Calculated properties

- cubic K3Bi [Fm-3m], at 1.5 GPa: DFT (r2SCAN) calculated smallest direct gap 1.055 eV
- AlBP2 [R3m]: DFT (PBE) calculated smallest direct gap 1.500 eV
- B2 CsI: DFT (LDA) calculated smallest direct gap 3.863 eV [experiment: optical gap = 5.88 eV (9 K, three-photon spectroscopy)]
- ZnHg2Te3 [P3m1]: r²SCAN+D3(BJ) (remark: doubtful: the gap is so narrow that the bands may be crossed or inverted) calculated smallest direct gap 0.114 eV